Computed values

TiRhAs (No. 62), compare: structure
functional: RPBE
V_RPBE: 15.50 Å3/atom
RPBE formation energy: -0.829 eV atom⁻¹
expt.: volume 14.88 Å³/atom (diffraction)